Formula  Symmetry  System  lab value  Method  Remark  Result
Ne (neon)  Im-3m, no. 229  +2% biaxial strain in the (001) plane  unstrained Ne (solid, Fm-3m): density = 1.484 g/cm³ (20 K)  HSE06+D3  doubtful: two programs disagree under rVV10  mass density 1.853 g cm⁻³; nearest-neighbor distance averaged over all atoms 2.866 Å; smallest first-neighbour distance of neon 2.866 Å; maximum distance from Ne to its first-shell neighbors 2.866 Å; strain along the (001) plane normal -4.134 %
hafnium titanium selenide (HfTi3Se8)  C2/m, no. 12  -0.75% biaxial strain in the (001) plane  -  DFT-r2SCAN  -  total energy per atom referenced to zero strain 0.999 meV/atom; mean in-plane normal stress in the tension-positive convention -0.793 GPa
Ni-Pd compound NiPd5  C2/m, no. 12  -  -  MACE-MPA-0 (machine-learned potential)  -  isotropic shear modulus μ (Hill approximation) 51.61 GPa; Young's modulus (Voigt–Reuss–Hill average) 139.2 GPa; Poisson's ratio (Voigt–Reuss–Hill average) 0.348; longitudinal wave velocity of the polycrystalline aggregate 4.476 km/s; transverse wave speed c_T in a polycrystalline solid 2.160 km/s; Θ_D (elastic) 294.5 K
In3AlP2Sb2  Amm2, no. 38  -  -  PET-MAD-S 1.6 (machine-learned potential)  -  isotropic shear modulus μ (Hill approximation) 26.27 GPa; Young's modulus (Voigt–Reuss–Hill average) 67.93 GPa; maximum zone-centre phonon frequency ω_max of the modelled cell 347.4 cm⁻¹; energy per atom referenced to the Fmm2 atomic arrangement 4.695 meV/atom; Poisson's ratio (Voigt–Reuss–Hill average) 0.293; estimated Vickers hardness (empirical correlation) 3.967 GPa
InAl3SbAs3  P1, no. 1  -  -  PET-OMat-S (machine-learned potential)  -  isotropic shear modulus μ (Hill approximation) 31.88 GPa; Young's modulus (Voigt–Reuss–Hill average) 80.51 GPa; Poisson's ratio (Voigt–Reuss–Hill average) 0.263; estimated Vickers hardness (empirical correlation) 4.813 GPa; longitudinal wave velocity of the polycrystalline aggregate 4.833 km/s; transverse wave speed c_T in a polycrystalline solid 2.741 km/s
tantalum niobium tungsten carbide (TaNb6WC4)  P3m1, no. 156  at 2 GPa  -  DFT-PBEsol  -  average volume per atom 13.5 A^3/atom
L12 TaCo3  Pm-3m  +3% uniaxial strain along [111]  unstrained TaCo3 (Pm-3m): volume = 12.36 Å³/atom (diffraction)  EAM (force field)  -  average volume per atom 12.5 A^3/atom
hafnium rhodium phosphide (HfRhP)  Pnma, no. 62  +1.5% biaxial strain in the (001) plane  -  HSE03  -  total energy per atom referenced to zero strain 7.962 meV/atom; mean in-plane normal stress in the tension-positive convention 5.590 GPa
GdCdAsO  P4/nmm, no. 129  -0.8% biaxial strain in the (001) plane  -  r²SCANh  -  maximum site-projected spin moment 6.783 μB
Nb2WMoSe8  Pmm2  +2.25% uniaxial strain along [100]  -  r²SCAN+D3(BJ)  -  unit-cell edge length a 3.455 Å; unit cell dimension b 12.88 Å; c 5.813 Å; mass density 7.045 g cm⁻³; nearest-neighbor distance averaged over all atoms 2.555 Å; smallest first-neighbour distance of niobium 2.574 Å
cesium potassium silver fluoride (Cs2KAgF6)  Fm-3m, no. 225  -  a = 9.175 Å (diffraction)  DFT-PBEsol  -  mass density 4.535 g cm⁻³; nearest-neighbor distance averaged over all atoms 2.360 Å; unit-cell edge length a 9.172 Å; mean distance d_avg of the 6 nearest atoms from the K site 2.499 Å
Fe-Ga compound FeGa12  Im-3, no. 204  -  -  DFT-r2SCAN  -  D(E) averaged from about 0.4 eV below to about 0.4 eV above E_F 0.350 states/eV per atom
Fe-Pt-Cu-Ni compound FePtCuNi2  Pm, no. 6  Pm order with 43% unlike pairs  -  DFT-r2SCAN  -  net magnetization 0.91 μB/atom
TiNi (nitinol)  P4/nmm, no. 129  -  TiNi (phase not stated): formation enthalpy = -67.8 kJ/mol (298 K)  DFT (LDA)  -  formation energy -0.34 eV/atom
cesium rubidium chromium fluoride (Cs2RbCrF6)  Fm-3m, no. 225  -  -  HSEsol  -  average volume per atom 18.8 A^3/atom
cesium potassium molybdenum bromide (CsKMoBr6)  F-43m, no. 216  -  -  PBEsol+SOC  -  D(E) averaged from about 0.2 eV below to about 0.2 eV above E_F 0.581 states/eV per atom; maximum site-projected spin moment 1.632 μB; magnitude of the largest atomic orbital magnetic moment 0.135 μB
Mo-Ta-Co-Cu compound MoTa3Co7Cu  P3m1, no. 156  -  -  DFT-r2SCAN  -  net magnetization 0.86 μB/atom
Sn4Zn4Te3Se5  Cm, no. 8  -  -  r²SCAN+rVV10  -  D(E) averaged from about 0.4 eV below to about 0.4 eV above E_F 0.099 states/eV per atom
double perovskite Ca2LaNbO6  -  -0.5% uniaxial strain along [001]  -  DFT-r2SCAN  -  unit-cell edge length a 5.651 Å; unit cell dimension b 6.009 Å; c 9.907 Å; mass density 4.856 g cm⁻³; nearest-neighbor distance averaged over all atoms 2.099 Å; smallest first-neighbour distance of niobium 1.981 Å
Cr-Pt compound CrPt5  P4/mmm, no. 123  -  -  DFT-r2SCAN  -  net magnetization 0.40 μB/atom
HfTiVSe6  P3m1  -  -  rev-vdW-DF2  -  net magnetization 0.12 μB/atom
NiNa2Mn2O6  R3  on the lattice of NiAg2Mn2O6  -  B1WC  -  theoretical E_gap 2.99 eV
MnFeCo3Pd3  P4mm  -  -  DFT-PBEsol  -  D(E) averaged from about 0.2 eV below to about 0.2 eV above E_F 1.002 states/eV per atom; spin polarisation of the electronic states near the Fermi level -33.89 %; maximum site-projected spin moment 3.255 μB
Co-Au-Cu compound CoAu4Cu5  P3m1, no. 156  -  -  DFT-PBEsol  doubtful: two programs disagree under PBEsol  index of refraction n for 589 nm light 1.567; index of refraction n for 193 nm light 1.140